Q: What does DFT-PBEsol give for orthorhombic Hf3VO8 (Immm, #71)?
A: The calculated band gap E_g is 0.00 eV.

Q: What does DFT-PBE give for cubic BaZrO3 (Pm-3m) (at 6 GPa)?
A: The calculated band gap E_g is 3.20 eV.
As measured, BaZrO3 (perovskite, Pm-3m) at ambient pressure has a band gap of 5.0 eV (powder, optical spectroscopy).

Q: What does DFT-r2SCAN give for tetragonal Ba2ZrSnO6 (P4/mmm, #123)?
A: The calculated band gap E_g is 3.97 eV.
Experimentally, BaZr0.5Sn0.5O3 (alloy, Pm-3m) has a band gap of 4.2 eV (UV-vis diffuse reflectance at room temperature).

Q: What does GFN1-xTB (tight binding) give for orthorhombic AlB3N4 (Pmm2, #25) (remark: doubtful: it relaxed to a cell whose proportions differ from the given one's by over 8%)?
A: The calculated band gap E_g is 0.65 eV.

Task: estimate the DFT-r2SCAN result for cubic CsRbZrCl6 (F-43m, #216) (+1.6% uniaxial strain along [110]).
Answer: calculated band gap E_g 4.14 eV

Task: estimate the DFT-r2SCAN result for TiMo2ReTe8 (P-6m2).
Answer: calculated band gap E_g 0.00 eV

Q: What does GW (G0W0 from PBE) give for fluorite-type MgF2?
A: The calculated band gap E_g is 10.41 eV.
Measurements on MgF2 (P42/mnm) find an optical gap of 11.8 eV (single crystal, approximate one-photon absorption edge).

Q: What does DFT-PBE give for tetragonal W7Mo (P-4m2, #115) (-1.6% uniaxial strain along [001])?
A: The calculated band gap E_g is 0.00 eV.

Task: estimate the HSE03 result for trigonal AlGa2N3 (P3m1, #156).
Answer: calculated band gap E_g 3.64 eV
Measurements on AlGa2N3 (alloy, P63mc) find a band gap of 4.09 eV (film, photoluminescence peak).

Task: estimate the DFT-r2SCAN result for trigonal InGa3P4 (P3m1, #156).
Answer: calculated band gap E_g 1.26 eV

Q: What does DFT-PBE give for Au3Bi3In2Sn (P3m1)?
A: The calculated band gap E_g is 0.00 eV.

Q: What does DFT-PBE give for Sc2PbTiO6 (Pmn21) (on the lattice of Sc2PbZrO6)?
A: The calculated band gap E_g is 2.20 eV.